| formula | space group | measured | functional | remark | volume [Å³ per atom] |
|---|---|---|---|---|---|
| MoIr | P4/mmm | MoIr (Pmma): volume 14.64 Å³/atom (diffraction) | r2SCAN+D3(BJ)-ATM | - | 14.7 |
| TiAg₄ | Immm | - | EAM (force field) | - | 17.3 |
| La₃Rh₂In₃ | C2/m | - | r²SCAN | - | 26.1 |
| ZrTiMnRu | F-43m | - | GGA-PBEsol | - | 14.8 |
| Pb3TeSeBr2 | P-1 | - | GGA-PBEsol | - | 34.8 |
| ordered CdSe₀.₃₇₅S₀.₁₂₅Te₀.₅ | Pm | - | MACE-MPA-0 (machine-learned potential) | - | 32.9 |
| tetragonal YOCl | - | volume 16.75 Å³/atom (diffraction) | r²SCAN | - | 16.9 |
| Sr3Au4Cu2 | C2/m | - | GGA-PBEsol | - | 23.6 |
| BaSrIn4P4 | P2/m | - | LDA | - | 26.0 |
| Pd3Cu | Pm-3m | - | PET-OMAD-S (machine-learned potential) | - | 13.8 |
| Zr₄AsSe₅ | C2/m | - | r²SCAN | - | 23.8 |
| SnCSi₆ | I2₁2₁2₁ | - | r²SCAN | - | 18.4 |
| Ca₃N₂ | P-3m1 | - | HSE | - | 17.2 |
| BaPt₂As | Fddd | - | GGA-PBEsol | - | 27.2 |
| Ta₅Ru | Cmmm | - | r²SCAN | - | 17.2 |
| K2ZrCl4Br2 | I4/m | - | MACE-MPA-0 (machine-learned potential) | - | 33.1 |
| KTlInF₇ | Amm2 | - | GGA-PBEsol | - | 15.8 |
| YRh₂Zn₄ | P4₂/mnm | - | GGA-PBEsol | - | 15.9 |
| Nb₂NiAl₃ | P6₃/mmc | - | r²SCAN | - | 14.8 |
| AgSeSTaO₇ | Ama2 | - | MACE-MPA-0+D3(BJ) (machine-learned potential) | - | 14.4 |
| V₃CrMoAl | I4/mmm | - | r²SCAN | - | 13.6 |
| TiGeO₄ | I-4m2 | - | GGA-PBEsol | - | 11.0 |
| TaW₄Ir₅ | P4/mmm | - | r2SCAN+rVV10 | - | 14.9 |
| ordered Mg₀.₄Hg₀.₆Te₀.₃S₀.₅Se₀.₂ | C2 | - | PET-OMAD-S+D3(BJ) (machine-learned potential) | - | 26.6 |
| W2MoVO8 | Cmm2 | - | r²SCAN | - | 10.7 |
| ordered Cd₀.₂₅Hg₀.₇₅O | Pm | - | r2SCAN+D3(BJ) | - | 15.3 |
| Sr₂LaF₈ | Immm | - | GGA-PBEsol | - | 13.6 |
| MoCrAs₃P | Cm | - | r²SCAN | - | 15.4 |
| TiAl2 | Pmmn | TiAl2 (Cmmm): volume 16.09 Å³/atom (diffraction) | SevenNet-0 (machine-learned potential) | doubtful: it relaxed to a cell whose proportions differ from the given one's by over 8% | 16.4 |
| Cr₃MoFe₁₆Rh₄ | P-43m | - | r²SCAN | doubtful | 13.0 |
| RuPt | R-3m | - | GGA-PBEsol | - | 14.2 |
| CaC₄O₄ | I4₁/amd | - | r²SCAN | - | 13.5 |